1. MoAg (space group Cmmm): LDA cell volume per atom 15.5 Å^3/atom
2. SnGeC₃ (space group R3m): PET-OMat-S (machine-learned potential) cell volume per atom 12.8 Å^3/atom
3. VZrSiGe (space group Pmm2): PBEsol cell volume per atom 16.0 Å^3/atom
4. AlInP₂ (space group R3m), uniaxial [112̄0] strain of +2.4%: SevenNet-l3i5 (machine-learned potential) cell volume per atom 23.8 Å^3/atom
5. LiO (space group P42/mmc): MACE-MPA-0 (machine-learned potential) cell volume per atom 11.3 Å^3/atom [experiment: LiO (P63/mmc): volume = 8.37 Å³/atom (diffraction)]
6. Sn₂Au₃Ni₃ (space group Pmm2): PET-OMat-S (machine-learned potential) cell volume per atom 16.4 Å^3/atom
7. Pb₃Si₅ (space group R3m): PBEsol cell volume per atom 28.1 Å^3/atom
8. AlB2-type YB2 (space group P6/mmm), -2% biaxial strain in the (0001) plane: PET-MAD-S 1.6 (machine-learned potential) cell volume per atom 11.8 Å^3/atom [experiment: unstrained YB2 (P6/mmm): volume = 11.98 Å³/atom (diffraction)]
9. Sb₄S₃Te₃ (space group C2/m): PBE+D3(BJ) cell volume per atom 27.6 Å^3/atom
10. CuPt-ordered GaInSb₂, (0001) biaxial strain, ε = +1%: PET-OMat-S (machine-learned potential) cell volume per atom 33.8 Å^3/atom
11. Pd₄Ba₂PAs₃ (space group P4mm), (110) biaxial strain, ε = +2%: PBE cell volume per atom 22.7 Å^3/atom
12. CuAu-ordered InAgSe₂: PBEsol cell volume per atom 27.2 Å^3/atom [experiment: InAgSe2 (I-42d): volume = 27.27 Å³/atom (diffraction)]
13. MgSiO₃ (space group Cm): PBEsol cell volume per atom 9.9 Å^3/atom [experiment: MgSiO3 (Pbca): volume = 10.39 Å³/atom (diffraction)]
14. VNa₆KO₆ (space group R3̄m): PBE+U cell volume per atom 13.7 Å^3/atom
15. SnSi₄C₅ (space group R3m), (101̄0) biaxial strain, ε = +1.5%: PBEsol cell volume per atom 11.7 Å^3/atom
16. AuGaOTe (space group R3m), at 2 GPa: PET-OMat-S (machine-learned potential) cell volume per atom 18.6 Å^3/atom
17. Zn₂MgO₃ (space group P3m1): PBE cell volume per atom 12.3 Å^3/atom
18. α-quartz-type GaAsO4 (space group P3121): MACE-MPA-0 (machine-learned potential) cell volume per atom 15.1 Å^3/atom [experiment: volume = 13.63 Å³/atom (293 K, diffraction)]
19. AgTa (space group Cmmm): r2SCAN cell volume per atom 17.5 Å^3/atom
20. FeMgPbH₆ (space group F4̄3m), external pressure of 16 GPa: MACE-MPA-0 (machine-learned potential) cell volume per atom 7.6 Å^3/atom
21. GaNbP (space group P6̄2m): PBEsol cell volume per atom 15.4 Å^3/atom
22. wurtzite MgO (space group P63mc): PET-OMat-S (machine-learned potential) cell volume per atom 12.2 Å^3/atom [experiment: MgO (Fm-3m): volume = 9.35 Å³/atom (300 K, diffraction)]
23. Ga₃InN₄ (space group Cm), (100) biaxial strain, ε = +1%: CHGNet 0.3.0 (machine-learned potential) cell volume per atom 12.8 Å^3/atom
24. Zn₄PbSe₅ (space group I4/mmm), external pressure of 4 GPa: MACE-MPA-0 (machine-learned potential) cell volume per atom 20.5 Å^3/atom
25. AlGaIn₂O₆ (space group Cm): MACE-MPA-0 (machine-learned potential) cell volume per atom 12.3 Å^3/atom
26. Ga₂InScO₆ (space group R3), (0001) biaxial strain, ε = +2.4%: SevenNet-l3i5 (machine-learned potential) cell volume per atom 11.6 Å^3/atom
27. Al₅Mo (space group P6₃22), uniaxial [0001] strain of -2%: PBEsol cell volume per atom 15.0 Å^3/atom [experiment: unstrained Al5Mo (P6322): volume = 15.43 Å³/atom (diffraction)]
28. FeCo (space group R3̄m): PBE cell volume per atom 11.4 Å^3/atom [experiment: FeCo (Pm-3m): volume = 11.66 Å³/atom (diffraction)]
29. Sc₂YLaO₆ (space group I4̄2m), (110) biaxial strain, ε = +0.5%: LDA cell volume per atom 12.3 Å^3/atom
30. Ba₂GeO₄ (space group Pnma): PBEsol cell volume per atom 16.6 Å^3/atom
31. Pt₂S₂SeTe (space group P3m1): r2SCAN+D3(BJ) cell volume per atom 20.7 Å^3/atom
32. BiPtRhAg (space group F4̄3m): PBEsol cell volume per atom 17.4 Å^3/atom